r²SCAN gives Pb₄IBr₇ (Cm) a m_h* (harmonic average over directions) of 1.042 m_e. PBE gives SnSi₃C₂Ge₂ (Cm) a DOS near E_F (about ±0.2 eV) of 0.252 states/eV per atom. PBEsol gives Sn₂SSe (R3̄m) (-0.5% (112̄0) biaxial strain) a lattice constant c of 20.14 Å, a ρ of 5.823 g cm⁻³, a mean nearest-neighbour distance of 2.888 Å, a minimum distance from S to its nearest neighbors of 2.867 Å, a distance from sulfur to the furthest atom in its first coordination sphere of 2.882 Å and an ε_zz (z normal to the (112̄0) plane) of 0.410 %. PET-MAD-S 1.6 (machine-learned potential) gives CuAu-ordered InGaP2 (P-4m2) an elastic stiffness coefficient c44 of 52.15 GPa, a polycrystalline Poisson's ratio ν (Hill average) of 0.267, a Vickers hardness (empirical model) of 5.953 GPa, a longitudinal wave speed c_L in a polycrystal of 5.265 km/s, an aggregate shear-wave velocity V_S of 2.968 km/s and a Debye temperature derived from elastic moduli of 346.4 K. r²SCAN gives CrRe (Pm3̄m) (under an applied pressure of 16 GPa) a DOS near E_F (about ±0.2 eV) of 0.959 states/eV per atom and a Fermi velocity averaged over the Fermi surface of 5.361 10⁵ m/s. PBE predicts that Y₂OTe₂ (P6̄m2) has a ρ of 5.341 g cm⁻³, a mean nearest-neighbour distance of 2.735 Å, a unit-cell parameter a of 4.005 Å, a lattice constant c of 10.05 Å and an average of the 3 shortest interatomic distances from the O site of 2.312 Å. Measurements on BaS (Fm-3m) find a band gap of 3.81 eV (NaCl type, single crystal, 2 K, indirect, X conduction band to Gamma valence band). GW (G0W0 from LDA) predicts that rock-salt BaS has a theoretical band-gap energy of 3.6 eV. MEAM (force field) gives Pd3Cu (Cmmm) (-1.6% biaxial strain in the (001) plane) an average volume per atom of 14 Å³ per atom. PBEsol predicts that InB₃Al₂N₆ (P3m1) has a theoretical band-gap energy of 0.7 eV. PET-OMAD-S (machine-learned potential) predicts that Pt3Zn3SiSn (Amm2) (remark: without LO-TO splitting) has a highest Γ-point phonon frequency of 302 cm⁻¹. r²SCAN+D3(BJ) gives In3B5N8 (P3m1) an average volume per atom of 11 Å³ per atom. LDA predicts that MoSeTe (P6̄m2) (-3% (0001) biaxial strain) has an average volume per atom of 20 Å³ per atom. Experimentally, unstrained NiCr2O4 (Fd-3m) has a volume of 10.24 Å³/atom (302 K, diffraction). rigid-ion Morse (force field) gives spinel NiCr₂O₄ (Fd3̄m) (+1.5% (001) biaxial strain) an average volume per atom of 11 Å³ per atom. PBEsol gives CoCu (Pm3̄m) a ρ of 9.359 g cm⁻³, a mean nearest-neighbour distance of 2.417 Å, a unit-cell parameter a of 2.791 Å and an average of the 8 shortest interatomic distances from the Cu site of 2.417 Å. PBE gives In₃Al₂GaP₃As₃ (Cm) a m_h* (harmonic average over directions) of 0.133 m_e. PBEsol gives LaNbN₂Br₂ (Pmm2) a theoretical band-gap energy of 0.6 eV.